DFT results

According to PBE+D3, rhombohedral CsRbH2 (space group R-3m) has a K_0 of 10 GPa.
At the PET-OMAD-S (machine-learned potential) level, trigonal InAlSb2 (space group P3m1) shows a K_0 of 46 GPa.
At the vdW-DF-C09 level, rhombohedral GaBP2 (space group R3m) shows a formation energy per atom of -0.2 eV/atom.
According to r2SCAN+rVV10, hexagonal LiBaP (space group P-62m) (remark: doubtful: it includes the strain energy of another functional's geometry) has a formation energy per atom of -1.0 eV/atom.
According to TPSS, rhombohedral SnSi4C5 (space group R3m) (remark: doubtful: it includes the strain energy of another functional's geometry) has a formation energy per atom of 0.0 eV/atom.
At the DFT-PBEsol level, γ-cobalt(II) orthosilicate (spins alternating (001) planes) shows a magnetic moment of 0.0 Bohr magnetons per atom.
According to DFT-PBE, InGaP2 (space group P3m1) has a Debye characteristic temperature from elastic data of 340.9 K.
At the DFT (LDA) level, Ba2HfPbO6 (space group Cmmm) (on the lattice of Sr2HfPbO6) shows a calculated direct band gap of 1.359 eV.
At the DFT-PBEsol level, monoclinic RuCo5Ni (space group Cm) shows a magnetic moment of 1.2 Bohr magnetons per atom.
At the DFT-PBEsol level, CrCoSb4 (space group P2/m) shows an average of the 6 shortest interatomic distances from the Cr site of 2.642 Å.
According to SevenNet-0 (machine-learned potential), rhombohedral InGaSbAs (space group R3m) (remark: without LO-TO splitting) has a highest Γ-point phonon frequency of 195 cm-1.
According to SCAN, tetragonal Sr2ZrPbO6 (space group P4mm) has an electron band mass of 0.26 m₀.
At the AM05 level, Pb2HfSnO6 (space group I4mm) (at 6 GPa) shows a cell volume per atom of 14 Å³/atom.
At the PET-OMAD-S (machine-learned potential) level, tetragonal Ba2BiTaO6 (space group I4/m) (-1.2% uniaxial strain along [001]) shows a cell volume per atom of 15 Å³/atom.
According to DFT-PBEsol, trigonal RhCo4Ni (space group P3m1) (+2.25% uniaxial strain along [1-100]) has an average transverse strain of -0.595 %.
According to DFT-PBEsol, Ga2AlBAs4 (space group P3m1) (-3% uniaxial strain along [1-100]) (remark: without LO-TO splitting) has a highest Γ-point phonon frequency of 602 cm-1.
At the revTPSS level, monoclinic GeSiO4 (space group Cc) (+2% biaxial strain in the (100) plane) shows an E_strained − E_unstrained of 0.352 meV per atom and a mean in-plane stress σ_∥ (positive = tensile) of 0.566 GPa.
According to DFT (LDA), trigonal HfSeTe (space group P-3m1) (on the lattice of MoSeTe) has a DOS near E_F (about ±0.2 eV) of 0.772 states/eV per atom.
According to DFT-PBE, tetragonal Ti2Ru3RhAl2 (space group P4/mmm) (+2% biaxial strain in the (001) plane, other dimensions held) has a DOS near E_F (about ±0.2 eV) of 0.380 states/eV per atom, an E_strained − E_unstrained of 15.39 meV per atom and a mean in-plane stress σ_∥ (positive = tensile) of 8.949 GPa.
When unstrained KCr3O8 (C2/m) is measured, the volume is 14.85 Å³/atom (diffraction). According to DFT-PBEsol, monoclinic KCr3O8 (space group C2/m) (-2% uniaxial strain along [001]) has a cell volume per atom of 15 Å³/atom.
According to rSCAN, hexagonal CuSi3 (space group P-6m2) (remark: doubtful: it includes the strain energy of another functional's geometry) has a formation energy per atom of 0.5 eV/atom.
Experiment gives SiO2 (C2221) a volume of 15.08 Å³/atom (diffraction). At the DFT (LDA) level, orthorhombic tridymite (silicon dioxide) (space group C222_1) shows a cell volume per atom of 15 Å³/atom.
At the DFT-PBEsol level, monoclinic IrPtSi2 (space group P2_1/m) (-0.75% biaxial strain in the (100) plane) shows a cell volume per atom of 14 Å³/atom.
According to DFT-PBEsol, rhombohedral AgGaSn2O6 (space group R3) has a formation energy per atom of -1.4 eV/atom.